Volume: calculated and measured

### hexagonal NH4F
| source | value | notes |
|---|---|---|
| DFT (PBE) | 10.29 Å³/atom | calculated |
| DFT (PBEsol) | 9.9 Å³/atom | calculated |
| DFT-LDA | 9.399 Å³/atom | calculated |
| expt. | 10.17 Å³/atom | diffraction |

### RbNdSe2 (R-3m)
| source | value | notes |
|---|---|---|
| r²SCAN+rVV10 | 32.19 Å³/atom | calculated |
| DFT (PBE) | 33.3 Å³/atom | calculated |
| expt. | 31.93 Å³/atom | 153 K, diffraction |

### Nd10OSe14 (I41/acd)
| source | value | notes |
|---|---|---|
| DFT-LDA | 24.02 Å³/atom | calculated |
| DFT (PBE) | 25.87 Å³/atom | calculated |
| PBE0 | 25.52 Å³/atom | calculated |
| expt. | 25.10 Å³/atom | 293 K, diffraction |

### γ-CuI
| source | value | notes |
|---|---|---|
| DFT-LDA | 25.32 Å³/atom | calculated |
| PBE0 | 28.23 Å³/atom | calculated |
| r2SCAN meta-GGA | 27.31 Å³/atom | calculated |
| expt. | 29.08 Å³/atom | diffraction |
| expt. | 27.74 Å³/atom | diffraction |